DFT results

## CaMgIn$_{2}$ in Fm$\bar{3}$m
LDA results
lowest optical phonon at the zone centre (negative if imaginary): 84.34 cm⁻¹

## LiZnCl3 in Cmc21
r2SCAN+D3(BJ) results
lowest optical phonon at the zone centre (negative if imaginary): 40.12 cm⁻¹

## BaAg$_{3}$Si in R3m
PET-MAD-S 1.6 (machine-learned potential) results
lowest optical phonon at the zone centre (negative if imaginary): -26.25 cm⁻¹

## PtNiGe$_{2}$Si$_{2}$ in R$\bar{3}$m
MACE-MPA-0 (machine-learned potential) results
lowest optical phonon at the zone centre (negative if imaginary): 33.81 cm⁻¹

## PtNi$_{4}$ in I4/m, uniaxially strained by -3% along [110]
PBEsol results
lowest optical phonon at the zone centre (negative if imaginary): 160.5 cm⁻¹

## Mg$_{3}$Zn$_{2}$O$_{5}$ in R$\bar{3}$m, at a pressure of 2 GPa
PBEsol results
lowest optical phonon at the zone centre (negative if imaginary): 94.33 cm⁻¹
mean lattice thermal conductivity at 300 K: 10.60 W/(m K)
lattice thermal conductivity across the c axis at 300 K: 12.38 W/(m K)
lattice thermal conductivity along the c axis at 300 K: 7.043 W/(m K)
mean lattice thermal conductivity at 300 K with a single isotope of each element: 10.90 W/(m K)

## CoAlSi in P2$_{1}$/m, at a pressure of 9 GPa
HSE06 results
lowest optical phonon at the zone centre (negative if imaginary): 189.5 cm⁻¹

## GaAl$_{3}$N$_{4}$ in R3m, at a pressure of 12 GPa
r²SCAN results
lowest optical phonon at the zone centre (negative if imaginary): 131.3 cm⁻¹
mean lattice thermal conductivity at 300 K: 173.4 W/(m K)
lattice thermal conductivity across the c axis at 300 K: 219.8 W/(m K)
mean lattice thermal conductivity at 300 K with a single isotope of each element: 183.0 W/(m K)

## α-mercury sulfide, shear strain of +2.25% between the [0001] and [1$\bar{1}$00] directions
SevenNet-l3i5+D3(BJ) (machine-learned potential) results
lowest optical phonon at the zone centre (negative if imaginary): 34.71 cm⁻¹

## TaRhCoZn in I$\bar{4}$m2, at a pressure of 20 GPa
PBEsol results
lowest optical phonon at the zone centre (negative if imaginary): 168.0 cm⁻¹

## β-cristobalite silica in I$\bar{4}$2d, uniaxially strained by +2% along [110]
r²SCAN results
lowest optical phonon at the zone centre (negative if imaginary): 123.4 cm⁻¹
mean lattice thermal conductivity at 300 K: 9.295 W/(m K)
lattice thermal conductivity across the c axis at 300 K: 9.570 W/(m K)
lattice thermal conductivity along the c axis at 300 K: 8.744 W/(m K)
mean lattice thermal conductivity at 300 K with a single isotope of each element: 9.310 W/(m K)
lab value: unstrained SiO2 (P3221): thermal conductivity = 6.21 W/(m K) (in the basal plane, 300 K, TPRC recommended value from measurements); unstrained SiO2 (amorphous, vitreous silica): thermal conductivity = 1.38 W/(m K) (298 K); unstrained SiO2 (phase not stated): thermal conductivity = 10.4 W/(m K) (single crystal, along c, 300 K)

## MnPtO$_{4}$ in I4$_{1}$md
r²SCAN results
lowest optical phonon at the zone centre (negative if imaginary): -91.38 cm⁻¹

## LiTiPtIn in F$\bar{4}$3m
PBEsol results
lowest optical phonon at the zone centre (negative if imaginary): 160.9 cm⁻¹
mean electronic relative permittivity: 21.38
long-wavelength refractive index (mean over directions): 4.623
birefringence (extraordinary less ordinary index): 0.000

## Mg$_{2}$PbSiBi$_{4}$ in I$\bar{4}$
r²SCAN results
lowest optical phonon at the zone centre (negative if imaginary): 24.05 cm⁻¹

## Cs$_{2}$AuI in P4/mmm
PBEsol results
lowest optical phonon at the zone centre (negative if imaginary): 37.82 cm⁻¹
mean electronic relative permittivity: 4.325
long-wavelength refractive index (mean over directions): 2.080
birefringence (extraordinary less ordinary index): 0.000

## AcSCl in F$\bar{4}$3m
HSE12 results
lowest optical phonon at the zone centre (negative if imaginary): 153.3 cm⁻¹

## Ti2HfMoC4 in P2/m
PET-MAD-S 1.6 (machine-learned potential) results
lowest optical phonon at the zone centre (negative if imaginary): 63.36 cm⁻¹

## Ti$_{2}$Nb$_{2}$CN$_{3}$ in Imm2
PET-OMat-S (machine-learned potential) results
lowest optical phonon at the zone centre (negative if imaginary): 134.2 cm⁻¹

## SrMn2Sb2 in P-3m1, +2% biaxial strain in the (0001) plane, other dimensions held
r²SCAN results
remark: not the ground state; doubtful: it relaxed to a cell whose proportions differ from the given one's by over 8%
lowest optical phonon at the zone centre (negative if imaginary): 59.33 cm⁻¹

## LaNiAl3 in I-4m2, on the lattice of LaNiGa3
PBEsol results
lowest optical phonon at the zone centre (negative if imaginary): 37.99 cm⁻¹

## Rb$_{6}$Au$_{2}$IBr$_{3}$ in C2, at the lattice parameters of Cs$_{6}$Au$_{2}$IBr$_{3}$
PBEsol results
lowest optical phonon at the zone centre (negative if imaginary): 28.38 cm⁻¹
mean electronic relative permittivity: 2.782
long-wavelength refractive index (mean over directions): 1.668

## In$_{3}$AlP$_{2}$As$_{2}$ in P3m1, uniaxially strained by -1.5% along [1$\bar{1}$00]
GFN1-xTB (tight binding) results
lowest optical phonon at the zone centre (negative if imaginary): 17.79 cm⁻¹

## BaMgIn$_{2}$ in Fm$\bar{3}$m
LDA results
lowest optical phonon at the zone centre (negative if imaginary): 71.42 cm⁻¹

## KAu2 in Imma
PET-OMAD-S (machine-learned potential) results
lowest optical phonon at the zone centre (negative if imaginary): 41.16 cm⁻¹

## Pb3MgSe4 in R-3m
PBEsol results
lowest optical phonon at the zone centre (negative if imaginary): 40.65 cm⁻¹
mean lattice thermal conductivity at 300 K: 1.052 W/(m K)
mean lattice thermal conductivity at 300 K with a single isotope of each element: 1.054 W/(m K)

## CdGa$_{2}$SiN$_{4}$ in I$\bar{4}$2m, at a pressure of 10 GPa
PET-MAD-S 1.6 (machine-learned potential) results
lowest optical phonon at the zone centre (negative if imaginary): 154.9 cm⁻¹

## BeMn$_{2}$O$_{8}$ in P$\bar{3}$m1
optB86b-vdW+U results
lowest optical phonon at the zone centre (negative if imaginary): -70.40 cm⁻¹

## NaOsF$_{6}$ in R$\bar{3}$m
r²SCAN results
lowest optical phonon at the zone centre (negative if imaginary): -62.60 cm⁻¹

## HgTlBiSnBr$_{4}$ in Cm
PBEsol results
remark: doubtful: it relaxed to a cell whose proportions differ from the given one's by over 8%
lowest optical phonon at the zone centre (negative if imaginary): -28.56 cm⁻¹
mean electronic relative permittivity: 8.451
long-wavelength refractive index (mean over directions): 2.907

## In$_{2}$Ga$_{2}$BAs$_{5}$ in I$\bar{4}$m2, +4.5% [110] uniaxial strain, lateral dimensions fixed
r²SCAN results
lowest optical phonon at the zone centre (negative if imaginary): 45.34 cm⁻¹

## NbNiCu in I4mm
r²SCAN results
lowest optical phonon at the zone centre (negative if imaginary): 156.7 cm⁻¹

## AlN in P42/mnm, at 3 GPa
r²SCAN results
lowest optical phonon at the zone centre (negative if imaginary): 123.3 cm⁻¹
mean lattice thermal conductivity at 300 K: 260.5 W/(m K)
lattice thermal conductivity across the c axis at 300 K: 224.1 W/(m K)
lattice thermal conductivity along the c axis at 300 K: 333.4 W/(m K)
mean lattice thermal conductivity at 300 K with a single isotope of each element: 260.8 W/(m K)
lab value: AlN (P63mc): thermal conductivity = 2.5 W/(cm K), or 250 W/(m K) (single crystal, 300 K, grown by sublimation); AlN (P63mc) at ambient pressure: thermal conductivity = 170 W/(m K) (manufacturer's data); AlN (wurtzite, P63mc) at ambient pressure: thermal conductivity = 260 W/(m K)